First-principles data

Task: estimate the PBE+D3(BJ) result for hexagonal ordered InSe0.5S0.5 (P-6m2, no. 187) (P-6m2-type order, 0% pairs of dissimilar atoms).
Answer: total energy with respect to the P-6m2 configuration with 33% unlike-atom pairs -0.720 meV/atom

Task: estimate the r2SCAN+D3(BJ) result for tetragonal CaTl2Si2 (P4mm, no. 99) (+1% biaxial (110) strain at constant perpendicular cell length).
Answer: calculated band gap 0.00 eV

Q: What does EAM (force field) give for Co3Ni (P-6m2)?
A: The total energy with respect to the P2/m structure is -111.0 meV/atom.

Q: What does DFT-PBE give for rhombohedral ordered ZnSn0.5Ge0.5O3 (R3, no. 146) (+1.5% biaxial strain parallel to (0001))?
A: The a-axis lattice constant is 5.293 Å, the unit-cell edge length c is 13.59 Å, the calculated density is 6.315 g cm⁻³, the avg. NN distance r_NN is 1.979 Å, the minimum first-shell distance around Zn is 2.018 Å and the maximum first-shell Zn–neighbour separation r_max is 2.039 Å.

Q: What does DFT (LDA) give for rhombohedral NaCuTaNbO6 (R3, no. 146)?
A: The electron band mass is 0.83 m_0.

Q: What does DFT-PBE give for cubic HgHF (F-43m, no. 216)?
A: The electron band mass is 0.24 m_0.

Task: estimate the vdW-DF result for tetragonal KScO2 (I41/amd, no. 141).
Answer: electron band mass 0.96 m_0

Task: estimate the DFT (LDA) result for a two-dimensional structure of HfVS4.
Answer: work function φ 5.94 eV

When Ge3N4 (Fd-3m) is measured, the highest zone-centre phonon is 856 cm⁻¹ (powder, Raman spectroscopy).
Q: What does DFT-PBEsol give for cubic germanium nitride (I-43d, no. 220) (remark: without LO-TO splitting)?
A: The top zone-centre optical mode is 835 cm⁻¹.

Task: estimate the DFT-PBE result for 2H-copper gallium oxide (P63/mmc, no. 194) (-0.5% biaxial strain parallel to (0001)).
Answer: strain energy 0.580 meV/atom and average in-plane stress (σ_xx + σ_yy)/2 (tensile > 0) -1.335 GPa

Measurements on ZrN (Fm-3m) find a volume of 11.99 Å³/atom (diffraction).
Q: What does RPBE+SOC give for rock-salt zirconium nitride?
A: The atomic volume is 12.3 Å3/atom.

Task: estimate the PET-OMAD-S (machine-learned potential) result for CsGaCuAs2 (P-4m2).
Answer: lowest optical-branch frequency at the BZ center (negative for an imaginary mode) 38.61 cm⁻¹